Simulation summary

| crystal | space group | system | theory | remark | cell volume per atom [Å³/atom] | expt. |
|---|---|---|---|---|---|---|
| hexagonal ZnS | - | - | hybrid DFT (HSE06) | - | 20.0 | volume 19.81 Å³/atom (diffraction) |
| ilmenite-type NiTiO₃ | - | - | B3LYP | not the ground state | 10.3 | volume 10.11 Å³/atom (diffraction) |
| SrCaSn₂N₄ | P4mm | - | DFT (r2SCAN) | - | 16.2 | - |
| Cs₂KCuF₆ | Fm-3m | -1.6% biaxial strain in the (111) plane | DFT-PBEsol | - | 17.5 | - |
| CdPbSeTe | P3m1 | - | rVV10 | - | 35.0 | - |
| IrRhPt10 | I4/mmm | at 3 GPa | SevenNet-0 (machine-learned potential) | - | 15.3 | - |
| SrSnV2O8 | P-3m1 | -1.5% biaxial strain in the (11-20) plane | DFT-PBEsol | - | 15.0 | - |
| ZrPtIn | P-62m | - | WC | - | 19.4 | - |